Simulation summary

Calculations on ZrCo2Ni4(101) (space group I4/mmm) (7.3 Å film) with AM05 yield a DOS within ~0.2 eV of E_F of 1.300 states/eV per atom, a spin polarization around the Fermi energy of -55.99 % and a largest on-site spin moment of 1.601 Bohr magnetons. With r2SCAN+SOC, we obtain for ZrTiTe3(010) (space group P21/m) (7.6 Å film) a CBM depth below vacuum of 4.57 eV. With DFT-r2SCAN, we obtain for Ga4Se4TeS (space group Pmm2) an average volume per atom of 28.3 Å³/atom. With DFT-r2SCAN, we obtain for NbPdSi(010) (space group Pnma) (5.6 Å film) a DOS within ~0.2 eV of E_F of 0.699 states/eV per atom. Calculations on Ni3In (space group P63/mmc) with DFT-r2SCAN yield a DOS within ~0.2 eV of E_F of 0.845 states/eV per atom, a spin polarization around the Fermi energy of -60.40 % and a largest on-site spin moment of 0.323 Bohr magnetons. Calculations on Ni5Al (space group P-62m) with DFT-HSE06 yield a theoretical band-gap energy of 0.00 eV. With r2SCAN+rVV10, we obtain for VMo2CrN4(11-20) (space group P3m1) (6.9 Å film) a vacuum work function of 4.21 eV. Calculations on the (0001) surface of V3C2 (space group R-3c) (4.6 Å film) with DFT-PBEsol yield a γ_surf of 3.59 J/m^2. With DFT-PBEsol, we obtain for SrZrPI(11-20) (space group R3m) (4.0 Å film) a DOS within ~0.2 eV of E_F of 1.038 states/eV per atom. With DFT-r2SCAN, we obtain for UAu2 (space group P6/mmm) (remark: not the ground state) a net spin moment of 0.88 Bohr magnetons per atom. Calculations on the V(Ir) (q = 0) defect (next to 10 Ir and 2 Zr) in ZrIr7 (space group Fm-3m) (32-atom cell) with DFT-HSE06 yield a DOS within ~0.4 eV of E_F of 0.548 states/eV per atom. With optPBE-vdW, we obtain for the (11-20) surface of HgGa4Sb4Te (space group R3m) (4.4 Å film) a CBM depth below vacuum of 4.08 eV. When USi2 (phase not stated) is measured, the work function is 3 eV (thermionic emission). With HSEsol, we obtain for the (100) surface of USi2 (space group I41/amd) (5.8 Å film) a vacuum work function of 3.83 eV. Calculations on the (100) surface of Rh2Pt (space group Pnma) (10.8 Å film) with AM05 yield a vacuum work function of 4.49 eV. With DFT-PBEsol, we obtain for barium magnesium disilicate (space group P-421m) an E_f of -3.07 eV atom⁻¹. Experiment gives undoped HfSe2 (1T octahedral layered, P-3m1) a band gap of 1.13 eV. Calculations on Te substituting for Hf in 1T-HfSe2 (space group P-3m1) (25% Te) with CAM-B3LYP (remark: doubtful: differences from other cells or methods may come from unequal k-meshes, smearings or other settings) yield a theoretical maximum gap around the Fermi energy of 3.959 eV and a theoretical HOMO-LUMO gap of 3.959 eV. With DFT-HSE06, we obtain for Ca2W2N5(001) (space group C2/m) (5.7 Å film) (remark: doubtful) a vacuum work function of 2.15 eV. With DFT-r2SCAN, we obtain for the V(O) (q = 0) defect (site 2 of 2) in LuGe2TaO8 (space group I-4) (24-atom cell, from the pure elements) a formation energy of 3.98 eV. Calculations on the (110) surface of FeNi5 (space group P4/mmm) (5.2 Å film) with DFT-r2SCAN yield a γ_surf of 2.54 J/m^2. With DFT-r2SCAN, we obtain for Sc2Au3Ag(110) (space group P4mm) (7.4 Å film) a γ_surf of 1.19 J/m^2. Calculations on the B(Ga) defect in Sc2GaAlN4 (space group Pm) (1 in 4) with DFT-PBEsol yield a theoretical maximum gap around the Fermi energy of 2.288 eV and a theoretical HOMO-LUMO gap of 2.288 eV. Calculations on the V(Au) (q = 0) defect (7-fold site) in BaCa2Au2 (space group Cmc21) (30-atom cell, from the pure elements) with DFT-HSE06 (remark: doubtful: it includes the strain energy of another functional's geometry) yield a formation energy of 1.41 eV. With DFT-PBEsol, we obtain for the Ni(Co) defect in HfCoSi (space group P4/nmm) (1 in 8) a substitutional energy of 0.02 eV. In experiments on undoped LaNbO4 (monoclinic fergusonite, C2/c), the band gap is 4.35 eV (powder, UV-vis diffuse reflectance). With AM05, we obtain for a neutral Cu interstitial in LaNbO4 (space group P2/c) (24-atom cell) a theoretical maximum gap around the Fermi energy of 2.031 eV.